Task: estimate the PBEsol result for a neutral Ir vacancy defect in tetragonal IrO2 (iridium oxide) (No. 136) (24-site supercell, μ_Ir at the Ir-rich limit).
Answer: E_f 3.10 eV

Q: What does SCAN give for a (001) slab of tetragonal AgReO4 (silver perrhenate) (No. 88) (slab thickness = 8.5 Å) (remark: doubtful: it includes the strain energy of another functional's geometry)?
A: The surface formation energy is 0.31 J m⁻².

Q: What does PBE give for a neutral P vacancy defect in rhombohedral ordered AlP0.5As0.5 (No. 160) (in-plane biaxial strain of -1%, (0001) orientation (pseudocubic {111}), 28-atom simulation cell, elemental phases as reference) (remark: doubtful: it includes the strain energy of another functional's geometry)?
A: The E_f is 4.14 eV.

Task: estimate the WC result for the (100) surface of WGeSi (Cmcm) (9.2 Å film) (remark: doubtful: it includes the strain energy of another functional's geometry).
Answer: surface formation energy 2.12 J m⁻²

Task: estimate the PBE result for trigonal AuCuI2 (No. 156).
Answer: volume 31.3 Å3/atom

Q: What does HSE06@PBE give for a (100) slab of tetragonal ordered Si0.5Ge0.5C (No. 115) (slab thickness 11.0 Å, H-passivated)?
A: The conduction band minimum below the vacuum level is 2.46 eV.

Task: estimate the PBE+D3 result for a substitutional C impurity at the N site (next to 1 Ge and 3 Zn) in rhombohedral ZnGeN2 (zinc germanium nitride) (No. 160) ((0001) biaxial strain ε∥ = -0.8% (ordered-cell indexing), 1 of 14 sublattice sites) (remark: doubtful: it includes the strain energy of another functional's geometry).
Answer: substitution energy E_sub 3.17 eV

Q: What does MACE-MPA-0 (machine-learned potential) give for HfScGaAl (Imma)?
A: The volume is 18.6 Å3/atom.

Task: estimate the PBE result for a neutral Pb vacancy defect (site 1 of 2) in rhombohedral CsF6Pb2Tl (No. 146) (30 atoms per supercell, pure elements as reference) (remark: doubtful).
Answer: E_f 4.18 eV

Q: What does r2SCAN+D3(BJ) give for monoclinic Al3AsGa3P5 (No. 8) (remark: doubtful)?
A: The average electron effective mass is 0.36 m_e.

Q: What does LDA give for the (100) surface of Au3In (Pmmn) (4.7 Å film) (remark: doubtful: it includes the strain energy of another functional's geometry)?
A: The surface formation energy is 0.98 J m⁻².

Task: estimate the LDA result for Y3In2N5 (Immm) (remark: doubtful: it includes the strain energy of another functional's geometry).
Answer: enthalpy of formation -1.26 eV/atom

Task: estimate the PBEsol result for trigonal CN2Zr3 (No. 164).
Answer: lattice constant a 3.253 Å and cell length c 7.936 Å

Task: estimate the PBEsol result for a (11-20) slab of rhombohedral GeSeSnTe (No. 160) (slab thickness = 8.4 Å).
Answer: E_vac − E_VBM 4.67 eV

Q: What does PET-MAD-S 1.6+D3(BJ) (machine-learned potential) give for Cd substituting for Ga (site 3 of 4) in InGaSe2 (Pm) (1 in 8)?
A: The substitution energy E_sub is 0.43 eV.

Q: What does SevenNet-l3i5 (machine-learned potential) give for a substitutional O impurity at the S site in orthorhombic ZrSiS (zirconium silicon sulfide) (No. 67) (+1.6% biaxial strain in the (110) plane, 1/8 doping)?
A: The substitution energy E_sub is -1.07 eV.

Q: What does PBE give for a (001) slab of cubic CrSi (chromium monosilicide) (No. 198) (slab thickness = 6.8 Å) (remark: doubtful)?
A: The N(E) within ~0.2 eV of EF is 0.889 states/eV per atom.

Q: What does PBE give for a (001) slab of MnP-type platinum monogermanide (No. 62) (slab thickness = 6.2 Å)?
A: The electron work function is 4.60 eV.

Task: estimate the GFN1-xTB (tight binding) result for Ga substituting for Si (site 2 of 3) in Ge3Si3C2 (P3m1) (1 in 12).
Answer: N(E) within ~0.4 eV of EF 0.147 states/eV per atom

Q: What does MACE-MPA-0 (machine-learned potential) give for cubic Al4CdCuO8 (No. 216)?
A: The polycrystalline shear wave velocity is 3.781 km s⁻¹ and the Debye temperature from elastic constants is 579.0 K.

Task: estimate the PBEsol result for a (11-20) slab of rhombohedral ZnGeAs2 (zinc germanium arsenide) (No. 160) (slab thickness = 4.0 Å).
Answer: computed electronic band gap 0.99 eV
Experiment gives bulk ZnGeAs2 (chalcopyrite, I-42d) a band gap of 1.15 eV (300 K).

Task: estimate the LDA result for the (11-20) surface of CdZn3O4 (P3m1) (4.9 Å film) (remark: doubtful: it includes the strain energy of another functional's geometry).
Answer: surface formation energy 1.09 J m⁻²

Task: estimate the vdW-DF-cx result for a substitutional Cl impurity at the S site (site 5 of 6) in trigonal Mo4S6SeTe (No. 156) (1/18 substitution) (remark: doubtful: it includes the strain energy of another functional's geometry).
Answer: substitution energy E_sub 1.17 eV

Task: estimate the PBEsol result for the (110) surface of Ti2GaAl (P4/mmm) (8.0 Å film) (remark: doubtful: it includes the strain energy of another functional's geometry).
Answer: surface formation energy 1.76 J m⁻²

Q: What does PBEsol give for a slab model of the (110) surface of InP (indium phosphide) (≈8 Å thick, P → Sb substitution at the outermost P sites)?
A: The conduction band minimum below the vacuum level is 3.81 eV.

Task: estimate the PET-OMat-S+D3(BJ) (machine-learned potential) result for monoclinic Al3InN8SbY3 (No. 6).
Answer: Hill shear modulus 50.14 GPa, Hill-averaged Young's modulus 129.7 GPa, maximum zone-centre phonon frequency ω_max of the modelled cell 783.4 cm⁻¹, Poisson's ratio (Voigt–Reuss–Hill average) 0.293, polycrystalline longitudinal sound velocity 5.732 km s⁻¹ and polycrystalline shear wave velocity 3.100 km s⁻¹

Task: estimate the PBEsol result for rock-salt silver chloride.
Answer: lattice constant a 5.445 Å, ρ 5.896 g/cm³, average nearest-neighbor distance ⟨dNN⟩ 2.723 Å and average bond length from Ag to its 6 closest atoms 2.723 Å
Measurements on AgCl (Fm-3m) find a = 5.55 Å and a density of 5.55 g/cm³ (halite type, X-ray density).

Q: What does LDA give for a (100) slab of tetragonal ordered Mg0.75Zn0.25O (No. 139) (slab thickness = 8.5 Å)?
A: The E_vac − E_VBM is 5.09 eV.

Q: What does rigid-ion Morse (force field) give for tetragonal Ba3O12Sn2SrZr2 (No. 107)?
A: The Hill shear modulus is 98.04 GPa, the Hill-averaged Young's modulus is 246.0 GPa and the maximum zone-centre phonon frequency ω_max of the modelled cell is 939.2 cm⁻¹.

Q: What does PET-MAD-S 1.6+D3(BJ) (machine-learned potential) give for W2MoS5Se (Cm)?
A: The enthalpy of formation is -0.97 eV/atom.

Q: What does PBEsol give for a (010) slab of marcasite-type copper diselenide (slab thickness = 9.2 Å)?
A: The surface formation energy is 0.26 J m⁻².

Task: estimate the PBEsol result for a substitutional Na impurity at the Ba site in tetragonal barium peroxide (1/8 substitution).
Answer: lattice constant a 3.770 Å, cell length c 6.700 Å, ⟨dNN⟩ (dopant site, 10-fold coordination) 2.707 Å and ΔV_atom/V_atom -0.930 %